compound & symmetry & theory & average volume per atom [A^3/atom] & measured \\
\hline
AgAsSe2 & P21/c & r²SCAN & 24.9 & AgAsSe2 (R-3m): volume = 22.54 Å³/atom (diffraction) \\
monoclinic BiBeCl₅ & P2₁/c & r2SCAN+rVV10 & 24.2 & - \\